DFT results

Crystal	Space group	Case	Method	Remark	Result	experiment
TiVCo4Sn2	P4/mmm	1 + 1 superlattice	DFT-PBEsol	-	largest spin moment on one atom 1.004 μB	-
cobalt(II) chloride (CoCl2)	-	two-dimensional structure, 180°-twisted bilayer with Cl directly above non-interfacial Cl	rev-vdW-DF2	-	largest spin moment on one atom 2.483 μB; binding energy of the two layers 0.230 J/m²	-
CdMnS2	P3m1	-	DFT (LDA)	-	largest spin moment on one atom 4.490 μB	-
Pb2MnSe2Te	P3m1	-	DFT-PBEsol	-	largest spin moment on one atom 4.226 μB	-
CeCuZnP2	P3m1	-	DFT (LDA)	-	largest spin moment on one atom 0.720 μB	-
CrPCl	-	two-dimensional structure, double layer, interlayer rotation 180°, P at the Cr top site	DFT-HSE06	-	largest spin moment on one atom 2.884 μB	-
PtNiCu	P3m1	-	DFT-PBEsol	-	largest spin moment on one atom 0.556 μB	-
BaSrMn2O6	P-6m2	m/n superlattice, m = 1, n = 1	PBE+U	-	largest spin moment on one atom 3.003 μB	-
MnBi2Te4	-	sheet, two layers, parallel, Te over a deeper Te	PBE+rVV10L+U	-	largest spin moment on one atom 4.494 μB	-
Fe2Ni2Co	P4/n	2 + 2 superlattice	WC	-	largest spin moment on one atom 2.597 μB	-
vanadium ditelluride (VTe2)	-	two-dimensional structure	DFT-HSE06	-	largest spin moment on one atom 1.460 μB	-
VTeSe	-	two-dimensional structure, bilayer, 0° twist, Se atop Te	PBE+D3(BJ)	-	largest spin moment on one atom 0.899 μB; binding energy of the two layers 0.384 J/m²	-
NiClBr	-	two-dimensional structure, double layer, interlayer rotation 180°, Cl at the Ni top site	PBEsol+U	-	largest spin moment on one atom 1.631 μB	-
CsVI3	P63/mmc	-	RPBE	-	largest spin moment on one atom 2.995 μB	ordered moment = 1.64 μB (CsNiCl3 type, for V, neutron diffraction)
TiVO4	Pnc2	-	HSEsol	-	largest spin moment on one atom 0.994 μB	-
cobalt bromide (CoBr2)	-	two-dimensional structure	vdW-DF2	-	largest spin moment on one atom 2.504 μB	-
2H-barium manganite	P63/mmc	-	PBE+U	not the ground state	largest spin moment on one atom 3.009 μB	ordered moment = 1.31 μB (for Mn, 1.7 K, neutron powder diffraction)
VS2	-	sheet	PBE+D3(BJ)	-	largest spin moment on one atom 0.868 μB	-